First-principles data

| Crystal | Space group | System | Functional | Volume per atom [Å^3/atom] | expt. |
|---|---|---|---|---|---|
| IrAu2 | I4/mmm | - | optB88-vdW | 16.8 | - |
| stannite Cu2CdSnS4 | I-42m | +3.6% uniaxial strain along [100] | B1WC | 20.8 | - |
| AgSn2Te3 | Immm | +1% uniaxial strain along [010] | rMS-RPBEl | 29.0 | - |
| orthorhombic AgAu<sub>4</sub>Sn<sub>3</sub> | Pmm2, orthorhombic | +2% [001] uniaxial strain | DFT-PBEsol | 21.7 | - |
| orthorhombic GeMoSiTi | Pmm2, orthorhombic | - | DFT-PBEsol | 15.1 | - |
| cubic Ba<sub>2</sub>FeHfO<sub>6</sub> | Fm-3m, cubic | - | DFT (r2SCAN) | 13.3 | - |
| tetragonal Ag<sub>2</sub>GeHgS<sub>4</sub> | I-42m, tetragonal | - | hybrid DFT (HSE06) | 23.4 | - |
| orthorhombic ClIn | Cmcm, orthorhombic | (001) in-plane biaxial strain of +0.75% | DFT (r2SCAN) | 29.7 | unstrained ClIn (P213): volume = 29.56 Å³/atom (diffraction) |
| monoclinic PbS<sub>2</sub>Se<sub>2</sub>Sn<sub>2</sub>Zn | Cm, monoclinic | - | r²SCAN+rVV10+SOC | 26.4 | - |
| trigonal Br<sub>3</sub>Li<sub>6</sub>N | P-3m1, trigonal | - | MACE-MPA-0 (machine-learned potential) | 16.7 | Br3Li6N (Fm-3m): volume = 17.59 Å³/atom (diffraction) |
| orthorhombic BInPSb | Pmm2, orthorhombic | - | PET-OMat-S (machine-learned potential) | 21.5 | - |
| HfPdCuGe2 | I-4m2 | - | HSE12s+SOC | 16.0 | - |